[r²SCAN] LiTaIrAl (space group F-43m): a = 6.128 Å, mass density = 11.75 g cm⁻³, mean nearest-neighbor separation = 2.654 Å, shortest bond length from Al to its first coordination sphere = 2.654 Å, distance from aluminum to the furthest atom in its first coordination sphere = 2.654 Å
[HSE] AuGaO2 (space group R-3m), 20 GPa: a = 2.898 Å, cell length c = 18.08 Å, mass density = 11.31 g cm⁻³, mean nearest-neighbor separation = 1.963 Å, shortest bond length from O to its first coordination sphere = 1.942 Å, distance from oxygen to the furthest atom in its first coordination sphere = 2.028 Å
[r²SCAN] 2H-YCuO2, 10 GPa: a = 3.426 Å, cell length c = 11.25 Å, mass density = 5.353 g cm⁻³, mean nearest-neighbor separation = 1.897 Å, shortest bond length from O to its first coordination sphere = 1.787 Å, distance from oxygen to the furthest atom in its first coordination sphere = 1.787 Å; vs experimental value: YCuO2 (P63/mmc) at ambient pressure: a = 3.522, c = 11.42 Å (powder)
[r²SCAN] IrSnTe4 (space group C2/m), under uniaxial strain of +1.5% in the [001] direction: a = 13.31 Å, b = 4.078 Å, cell length c = 7.343 Å, mass density = 7.908 g cm⁻³, mean nearest-neighbor separation = 2.728 Å, shortest bond length from Sn to its first coordination sphere = 2.958 Å
[r2SCAN+rVV10] α-GeSe: a = 11.01 Å, b = 3.804 Å, cell length c = 4.538 Å, mass density = 5.299 g cm⁻³, mean nearest-neighbor separation = 2.555 Å, shortest bond length from Se to its first coordination sphere = 2.555 Å; vs experimental value: a = 10.833, b = 3.836, c = 4.395 Å (orthorhombic alpha-GeSe, single crystal, 250.7 K, Pnma setting, single-crystal XRD, on the paper's own axes), density 5.6 g/cm³ (orthorhombic, 298 K)
[GGA-PBEsol] RhTeS2 (space group C2/m): a = 6.135 Å, b = 3.536 Å, cell length c = 7.858 Å, mass density = 5.929 g cm⁻³, mean nearest-neighbor separation = 2.423 Å, avg. distance from Rh to its 6 NNs = 2.350 Å
[r²SCAN] BaFI (space group P-6m2): a = 4.487 Å, cell length c = 5.208 Å, mass density = 5.181 g cm⁻³, mean nearest-neighbor separation = 2.951 Å; vs experimental value: BaFI (P4/nmm): density 5.45 g/cm³ (Eu-doped)
[r2SCAN+D3(BJ)] AsF3 (space group Pna2_1) (remark: doubtful): a = 6.807 Å, b = 5.064 Å, cell length c = 7.186 Å
[r²SCAN] Ta4V3 (space group P6/mmm): a = 4.970 Å, cell length c = 5.290 Å, mass density = 12.86 g cm⁻³, mean nearest-neighbor separation = 2.619 Å
[HSE] Ge4RuP4 (space group P1): a = 5.066 Å, b = 5.765 Å, cell length c = 6.326 Å, mass density = 5.282 g cm⁻³, mean nearest-neighbor separation = 2.338 Å, avg. distance from Ge to its 4 NNs = 2.379 Å
[r2SCAN+D3(BJ)] PtSSe (space group R-3m): a = 3.623 Å, cell length c = 32.05 Å, mass density = 8.373 g cm⁻³, mean nearest-neighbor separation = 2.436 Å
[r²SCAN] ordered CaTe0.2Se0.8 (space group Immm), 1.5 GPa: a = 4.213 Å, b = 5.985 Å, cell length c = 21.11 Å, mass density = 4.017 g cm⁻³, mean nearest-neighbor separation = 2.943 Å, shortest bond length from Te to its first coordination sphere = 2.993 Å
[r²SCAN] epsilon-Bi2O3 (space group Pccn) (remark: doubtful: two programs disagree under PBEsol): a = 5.118 Å; vs experimental value: a = 4.955, b = 12.73, c = 5.585 Å (293 K, diffraction, on the paper's own axes)
[r2SCAN+D3(BJ)] orthorhombic CuGeO3 (remark: not the ground state): a = 8.248 Å, b = 2.937 Å, cell length c = 4.845 Å, mass density = 5.212 g cm⁻³, mean nearest-neighbor separation = 1.788 Å, shortest bond length from O to its first coordination sphere = 1.744 Å; vs experimental value: a = 8.5, b = 2.93, c = 4.8 Å (diffraction, on the paper's own axes), density 5.1 g/cm³ (300 K)
[r²SCAN] Ba3SrTa2O9 (space group P-3m1): a = 5.962 Å, cell length c = 7.572 Å, mass density = 7.164 g cm⁻³, mean nearest-neighbor separation = 2.182 Å, shortest bond length from Ba to its first coordination sphere = 2.915 Å, distance from barium to the furthest atom in its first coordination sphere = 2.984 Å; vs experimental value: a = 5.95, c = 7.47 Å (powder)
[HSE] Cs2PdH2 (space group I4/mmm): a = 4.544 Å, cell length c = 13.49 Å, mass density = 4.461 g cm⁻³, mean nearest-neighbor separation = 2.297 Å, avg. distance from Pd to its 2 NNs = 1.697 Å
[r²SCAN] Co2NiCu3Sn6 (space group R-3), 4 GPa: a = 6.870 Å, cell length c = 15.01 Å, mass density = 8.767 g cm⁻³, mean nearest-neighbor separation = 2.525 Å, shortest bond length from Sn to its first coordination sphere = 2.553 Å, distance from tin to the furthest atom in its first coordination sphere = 2.671 Å
[r²SCAN] bcc Cr: a = 2.819 Å, mass density = 7.708 g cm⁻³, mean nearest-neighbor separation = 2.441 Å, avg. distance from Cr to its 8 NNs = 2.441 Å; vs experimental value: a = 2.88 Å, density 7.19 g/cm³ (at STP)
[HSE] Hg2Zn4S5Se (space group R3m): a = 3.976 Å, cell length c = 58.90 Å, mass density = 5.573 g cm⁻³, mean nearest-neighbor separation = 2.385 Å
[r²SCAN] MgRh2NiC (space group P4/mmm), under biaxial strain of -2.4% in the (110) plane: a = 4.040 Å, cell length c = 3.673 Å, mass density = 8.341 g cm⁻³, mean nearest-neighbor separation = 2.089 Å, shortest bond length from Mg to its first coordination sphere = 2.730 Å, distance from magnesium to the furthest atom in its first coordination sphere = 2.921 Å
[r²SCAN] SrTiSb (space group I4/mmm), +1% biaxial strain in the (110) plane: a = 4.398 Å, cell length c = 17.46 Å, mass density = 5.061 g cm⁻³, mean nearest-neighbor separation = 3.029 Å, shortest bond length from Sb to its first coordination sphere = 2.918 Å, distance from antimony to the furthest atom in its first coordination sphere = 3.290 Å
[r²SCAN] LiNbO3-type MgTiO3, under uniaxial strain of +1% in the [11-20] direction: a = 5.070 Å, cell length c = 13.71 Å, mass density = 3.899 g cm⁻³, mean nearest-neighbor separation = 1.889 Å, shortest bond length from Mg to its first coordination sphere = 2.046 Å, distance from magnesium to the furthest atom in its first coordination sphere = 2.151 Å; vs experimental value: MgTiO3 (LiNbO3-type, R3c): a = 5.077, c = 13.716 Å (quenched from 21 GPa and 1600 °C, measured at ambient pressure, powder X-ray diffraction); unstrained MgTiO3 (R-3): density 3.85 g/cm³
[r²SCAN] Ti2Se (space group P63/mmc): a = 3.284 Å, cell length c = 11.27 Å, mass density = 5.513 g cm⁻³, mean nearest-neighbor separation = 2.592 Å, shortest bond length from Ti to its first coordination sphere = 2.592 Å, distance from titanium to the furthest atom in its first coordination sphere = 2.829 Å
[HSE] ordered Sr0.5Ca0.5PdO3 (space group Amm2): a = 7.429 Å, b = 3.104 Å, cell length c = 10.07 Å, mass density = 6.243 g cm⁻³, mean nearest-neighbor separation = 2.074 Å
[r2SCAN+rVV10] alpha-GeS: a = 10.58 Å, b = 3.606 Å, cell length c = 4.420 Å, mass density = 4.124 g cm⁻³, mean nearest-neighbor separation = 2.424 Å, shortest bond length from S to its first coordination sphere = 2.424 Å; vs experimental value: a = 10.494, b = 3.642, c = 4.305 Å (orthorhombic layered, single crystal, 300 K, single-crystal XRD, on the paper's own axes), density 4.24 g/cm³ (single crystal, 298 K)
[r²SCAN] BaHfP2O8 (space group C2/m), +1.5% uniaxial strain along [001]: a = 8.517 Å, b = 5.294 Å, cell length c = 8.009 Å, mass density = 4.660 g cm⁻³, mean nearest-neighbor separation = 1.682 Å, shortest bond length from P to its first coordination sphere = 1.513 Å
[r²SCAN] Ag2TaAsO6 (space group P-1): a = 6.461 Å, b = 6.680 Å, cell length c = 7.412 Å, mass density = 6.524 g cm⁻³, mean nearest-neighbor separation = 1.842 Å
[r²SCAN] ordered Hf0.5Zr0.5AsS (space group Imm2): a = 3.626 Å, b = 5.096 Å, cell length c = 12.43 Å, mass density = 6.996 g cm⁻³, mean nearest-neighbor separation = 2.530 Å
[r²SCAN] β-TeO3, 2 GPa: a = 4.894 Å, cell length c = 13.05 Å, mass density = 6.465 g cm⁻³, mean nearest-neighbor separation = 1.910 Å, shortest bond length from Te to its first coordination sphere = 1.910 Å, distance from tellurium to the furthest atom in its first coordination sphere = 1.910 Å; vs experimental value: TeO3 (R-3c) at ambient pressure: a = 4.9, c = 13.02 Å (powder X-ray diffraction), density 5.08 g/cm³ (288 to 298 K)
[r²SCAN] ZnAlAsSe (space group R3m), under biaxial strain of -0.5% in the (0001) plane: a = 3.989 Å, cell length c = 19.67 Å, mass density = 4.525 g cm⁻³, mean nearest-neighbor separation = 2.428 Å, shortest bond length from Zn to its first coordination sphere = 2.421 Å, distance from zinc to the furthest atom in its first coordination sphere = 2.479 Å
[HSE] cooperite (PtS), under biaxial strain of -2.4% in the (110) plane: a = 3.536 Å, cell length c = 5.913 Å, mass density = 10.22 g cm⁻³, mean nearest-neighbor separation = 2.305 Å, shortest bond length from Pt to its first coordination sphere = 2.305 Å, distance from platinum to the furthest atom in its first coordination sphere = 2.305 Å; vs experimental value: unstrained PtS (P42/mmc): density 10.04 g/cm³ (298 K); unstrained PtS (cooperite, P42/mmc): a = 3.47, c = 6.1 Å
[HSE] Ra2AuInO4 (space group P4/mmm): a = 4.216 Å, cell length c = 8.568 Å, mass density = 9.026 g cm⁻³, mean nearest-neighbor separation = 2.259 Å, shortest bond length from In to its first coordination sphere = 2.108 Å, distance from indium to the furthest atom in its first coordination sphere = 2.286 Å